ScTiRuO₆ (#31) / r2SCAN+U / energy of formation -2.6 eV/atom
Sc2SeS2 (Fddd) / r2SCAN+rVV10 / energy of formation -2.1 eV/atom
BaPoO3 (Imma) / r²SCAN / energy of formation -2.0 eV/atom
RbFeO₂ (#4) / r2SCAN+U / energy of formation -1.7 eV/atom
Mn₁₁Pb₂As₆ (#164) / r²SCAN / energy of formation -0.3 eV/atom
SbSeI (#62) / r2SCAN+rVV10 / energy of formation -0.4 eV/atom; vs expt.: formation enthalpy = -77.31 kJ/mol (powder, 298 K, electromotive force)
Zr₃O₇ (#2) / r2SCAN+rVV10 / energy of formation -3.4 eV/atom
Al₂Zr₃P₈O₂₄F₁₀ (#2) / r2SCAN+rVV10 / energy of formation -3.0 eV/atom